Computed values

When monoclinic AgHgBiS$_{3}$ (space group Cc) is calculated with PET-OMAD-S (machine-learned potential), the shear modulus (Hill average) is 18.06 GPa, the Young's modulus (Hill average) is 47.09 GPa, the Poisson's ratio (Hill average) is 0.304, the longitudinal speed of sound in a polycrystal is 2.913 km/s, the transverse speed of sound in a polycrystal is 1.547 km/s and the elastic Debye temperature is 182.3 K.
When trigonal Ag$_{9}$InSnBi (space group P3m1) is calculated with PET-MAD-S 1.6 (machine-learned potential), the shear modulus (Hill average) is 16.48 GPa, the Young's modulus (Hill average) is 45.92 GPa, the elastic constant C11 is 94.91 GPa, the elastic constant C12 is 60.53 GPa, the elastic constant C13 is 57.90 GPa and the elastic constant C33 is 100.9 GPa.
We ran MACE-MPA-0 (machine-learned potential) on monoclinic Hf$_{2}$GeSiO$_{8}$ (space group Pm) and found that its shear modulus (Hill average) is 109.9 GPa, its Young's modulus (Hill average) is 280.8 GPa, its Poisson's ratio (Hill average) is 0.277, its longitudinal speed of sound in a polycrystal is 6.864 km/s, its transverse speed of sound in a polycrystal is 3.811 km/s and its elastic Debye temperature is 573.4 K.
We ran PET-OMat-S (machine-learned potential) on tetragonal Ba$_{2}$HfMnO$_{6}$ (space group P4/mmm) (remark: not the ground state) and found that its shear modulus (Hill average) is 92.59 GPa, its Young's modulus (Hill average) is 226.8 GPa, its elastic constant C11 is 253.7 GPa, its elastic constant C12 is 78.81 GPa, its elastic constant C13 is 73.96 GPa and its elastic constant C33 is 276.8 GPa.
We ran MACE-MPA-0 (machine-learned potential) on monoclinic Fe$_{2}$NiPdB$_{4}$ (space group Pm) and found that its shear modulus (Hill average) is 94.18 GPa and its Young's modulus (Hill average) is 248.9 GPa.
When Ru (P63/mmc) is measured, the shear modulus is 172 GPa. When Ru (hcp, P63/mmc) is measured, the Young's modulus is 414 GPa (293 K, static) and the Poisson's ratio is 0.251. We ran MACE-MPA-0 (machine-learned potential) on Ru (space group Fm-3m) and found that its shear modulus (Hill average) is 214.8 GPa, its Young's modulus (Hill average) is 527.0 GPa, its elastic constant C11 is 524.3 GPa, its elastic constant C12 is 220.6 GPa, its elastic constant C44 is 270.9 GPa and its Poisson's ratio (Hill average) is 0.227.
In experiments on Ag3In (alloy, P63/mmc), the Young's modulus is 82.3 GPa (303 K, nanoindentation). We ran SevenNet-0 (machine-learned potential) on α′-Ag$_{3}$In (space group Pm-3m) and found that its shear modulus (Hill average) is 11.79 GPa, its Young's modulus (Hill average) is 33.69 GPa, its elastic constant C11 is 93.07 GPa, its elastic constant C12 is 72.27 GPa, its elastic constant C44 is 12.81 GPa and its Poisson's ratio (Hill average) is 0.429.
We ran PET-MAD-S 1.6 (machine-learned potential) on monoclinic CuGaW$_{2}$O$_{8}$ (space group P2) and found that its shear modulus (Hill average) is 50.12 GPa and its Young's modulus (Hill average) is 136.1 GPa.
We ran r2SCAN+rVV10 on H2NiO2 (space group P-3m1) (started as C2/m) and found that its shear modulus (Hill average) is 47.84 GPa, its Young's modulus (Hill average) is 119.1 GPa, its elastic constant C11 is 195.8 GPa, its elastic constant C12 is 80.51 GPa, its elastic constant C13 is 34.59 GPa and its elastic constant C33 is 86.80 GPa.
When ZrGeO4 (space group C2/m) is calculated with rigid-ion Morse (force field) (remark: doubtful: it relaxed to a cell whose proportions differ from the given one's by over 8%), the shear modulus (Hill average) is 59.63 GPa, the Young's modulus (Hill average) is 161.1 GPa, the Poisson's ratio (Hill average) is 0.351, the longitudinal speed of sound in a polycrystal is 7.230 km/s, the transverse speed of sound in a polycrystal is 3.466 km/s and the elastic Debye temperature is 497.3 K.
When cubic K2SnBr6 (space group Fm-3m) is calculated with DFT (PBEsol), the shear modulus (Hill average) is 6.54 GPa, the Young's modulus (Hill average) is 16.95 GPa, the elastic constant C11 is 19.55 GPa, the elastic constant C12 is 10.98 GPa and the elastic constant C44 is 8.69 GPa.
Measurements on MnFeCoNi (Fm-3m) find a shear modulus of 77 GPa (polycrystal) and a Poisson's ratio of 0.22 (polycrystal). We ran MEAM (force field) on monoclinic MnFeCoNi (space group P2/m) and found that its shear modulus (Hill average) is 64.67 GPa, its Young's modulus (Hill average) is 173.5 GPa, its Poisson's ratio (Hill average) is 0.342, its longitudinal speed of sound in a polycrystal is 5.708 km/s, its transverse speed of sound in a polycrystal is 2.800 km/s and its elastic Debye temperature is 414.8 K.
We ran MACE-MPA-0 (machine-learned potential) on orthorhombic Ti$_{3}$VSi$_{4}$ (space group Pmmm) and found that its shear modulus (Hill average) is 48.92 GPa and its Young's modulus (Hill average) is 131.2 GPa.
We ran PET-OMat-S (machine-learned potential) on tetragonal CoCuAl$_{2}$ (space group P4/mmm) and found that its shear modulus (Hill average) is 66.29 GPa, its Young's modulus (Hill average) is 171.8 GPa, its elastic constant C11 is 192.7 GPa, its elastic constant C12 is 115.9 GPa, its elastic constant C13 is 120.9 GPa and its elastic constant C33 is 164.1 GPa.
We ran Stillinger-Weber (force field) on Cd8SSeTe6 (space group Pmm2) and found that its shear modulus (Hill average) is 22.41 GPa and its Young's modulus (Hill average) is 57.77 GPa.
When rhombohedral InScO$_{3}$ (space group R3) is calculated with DFT (PBE), the shear modulus (Hill average) is 61.85 GPa, the Young's modulus (Hill average) is 159.4 GPa, the elastic constant C11 is 259.7 GPa, the elastic constant C12 is 107.3 GPa and the elastic constant C13 is 68.29 GPa.
We ran PET-OMat-S (machine-learned potential) on orthorhombic MgAu$_{2}$SiS$_{4}$ (space group Pmn2$_{1}$) and found that its shear modulus (Hill average) is 8.10 GPa, its Young's modulus (Hill average) is 19.89 GPa, its Poisson's ratio (Hill average) is 0.228, its longitudinal speed of sound in a polycrystal is 2.125 km/s, its transverse speed of sound in a polycrystal is 1.262 km/s and its elastic Debye temperature is 145.4 K.
When hexagonal tripotassium bismuthide (space group P6$_{3}$/mmc) is calculated with DFT-LDA, the shear modulus (Hill average) is 7.25 GPa, the Young's modulus (Hill average) is 18.34 GPa, the elastic constant C11 is 25.99 GPa, the elastic constant C12 is 10.92 GPa and the elastic constant C13 is 3.70 GPa.
We ran EAM (force field) on L12 PdCu$_{3}$ (space group Pm-3m) and found that its shear modulus (Hill average) is 31.62 GPa, its Young's modulus (Hill average) is 87.39 GPa, its elastic constant C11 is 140.6 GPa, its elastic constant C12 is 114.7 GPa, its elastic constant C44 is 56.52 GPa and its Poisson's ratio (Hill average) is 0.382.
When trigonal InGaSb$_{2}$ (space group P3m1) is calculated with PET-OMat-S+D3(BJ) (machine-learned potential), the shear modulus (Hill average) is 20.45 GPa, the Young's modulus (Hill average) is 52.93 GPa, the elastic constant C11 is 70.99 GPa, the elastic constant C12 is 31.85 GPa, the elastic constant C13 is 22.93 GPa and the elastic constant C33 is 88.43 GPa.
We ran SevenNet-l3i5 (machine-learned potential) on orthorhombic TiHf$_{2}$O$_{6}$ (space group C222) and found that its shear modulus (Hill average) is 15.05 GPa, its Young's modulus (Hill average) is 42.11 GPa, its Poisson's ratio (Hill average) is 0.399, its longitudinal speed of sound in a polycrystal is 4.751 km/s, its transverse speed of sound in a polycrystal is 1.949 km/s and its elastic Debye temperature is 229.9 K.
When monoclinic FeCo$_{3}$Ni (space group Cm) is calculated with PET-OMat-S (machine-learned potential), the shear modulus (Hill average) is 76.41 GPa, the Young's modulus (Hill average) is 199.4 GPa, the Poisson's ratio (Hill average) is 0.305, the longitudinal speed of sound in a polycrystal is 5.565 km/s, the transverse speed of sound in a polycrystal is 2.949 km/s and the elastic Debye temperature is 441.1 K.
We ran rev-vdW-DF2 on trigonal PtOTe (space group P3m1) and found that its shear modulus (Hill average) is 22.41 GPa, its Young's modulus (Hill average) is 62.94 GPa, its elastic constant C11 is 196.8 GPa, its elastic constant C12 is 95.56 GPa, its elastic constant C13 is 80.31 GPa and its elastic constant C33 is 120.3 GPa.
When trigonal RuCo$_{2}$Si$_{6}$ (space group P-3m1) is calculated with MACE-MPA-0 (machine-learned potential), the shear modulus (Hill average) is 34.55 GPa, the Young's modulus (Hill average) is 97.18 GPa, the elastic constant C11 is 229.8 GPa, the elastic constant C12 is 141.3 GPa, the elastic constant C13 is 142.9 GPa and the elastic constant C33 is 246.9 GPa.
When monoclinic TaNb$_{2}$Sb$_{3}$ (space group Cm) is calculated with DFT (PBE) (remark: doubtful), the shear modulus (Hill average) is 62.65 GPa, the Young's modulus (Hill average) is 161.9 GPa, the Poisson's ratio (Hill average) is 0.292, the longitudinal speed of sound in a polycrystal is 4.750 km/s, the transverse speed of sound in a polycrystal is 2.575 km/s and the elastic Debye temperature is 307.9 K.
When trigonal BGaAlSb$_{3}$ (space group P3m1) is calculated with PET-MAD-S 1.6 (machine-learned potential), the shear modulus (Hill average) is 36.35 GPa, the Young's modulus (Hill average) is 90.74 GPa, the elastic constant C11 is 107.0 GPa, the elastic constant C12 is 33.10 GPa, the elastic constant C13 is 31.59 GPa and the elastic constant C33 is 136.9 GPa.
We ran PET-OMat-S (machine-learned potential) on monoclinic SrYbMg$_{4}$Sb$_{4}$ (space group P2/m) and found that its shear modulus (Hill average) is 19.94 GPa, its Young's modulus (Hill average) is 51.65 GPa, its Poisson's ratio (Hill average) is 0.295, its longitudinal speed of sound in a polycrystal is 3.750 km/s, its transverse speed of sound in a polycrystal is 2.021 km/s and its elastic Debye temperature is 219.3 K.
We ran PET-OMat-S (machine-learned potential) on rhombohedral Ti$_{4}$VC$_{5}$ (space group R-3m) and found that its shear modulus (Hill average) is 170.7 GPa, its Young's modulus (Hill average) is 418.4 GPa, its elastic constant C11 is 476.2 GPa, its elastic constant C12 is 137.2 GPa, its elastic constant C13 is 149.6 GPa and its elastic constant C33 is 460.9 GPa.
We ran MACE-MPA-0 (machine-learned potential) on trigonal TaNbMo$_{2}$Co$_{8}$ (space group P3m1) and found that its shear modulus (Hill average) is 86.02 GPa, its Young's modulus (Hill average) is 228.3 GPa, its elastic constant C11 is 347.1 GPa, its elastic constant C12 is 159.9 GPa, its elastic constant C13 is 158.4 GPa and its elastic constant C33 is 333.0 GPa.
When tetragonal Ba$_{2}$InAsO$_{6}$ (space group P4/mmm) is calculated with PET-OMat-S (machine-learned potential), the shear modulus (Hill average) is 67.82 GPa, the Young's modulus (Hill average) is 168.9 GPa, the elastic constant C11 is 213.8 GPa, the elastic constant C12 is 79.33 GPa, the elastic constant C13 is 60.62 GPa and the elastic constant C33 is 175.2 GPa.
When orthorhombic FeNiB (space group Ima2) is calculated with PET-OMat-S (machine-learned potential), the shear modulus (Hill average) is 95.06 GPa, the Young's modulus (Hill average) is 251.8 GPa, the Poisson's ratio (Hill average) is 0.325, the longitudinal speed of sound in a polycrystal is 6.858 km/s, the transverse speed of sound in a polycrystal is 3.495 km/s and the elastic Debye temperature is 562.3 K.
When Cd3SSeTe (space group P3m1) is calculated with Stillinger-Weber (force field), the shear modulus (Hill average) is 27.52 GPa, the Young's modulus (Hill average) is 69.77 GPa, the elastic constant C11 is 86.00 GPa, the elastic constant C12 is 31.08 GPa, the elastic constant C13 is 30.03 GPa and the elastic constant C33 is 96.76 GPa.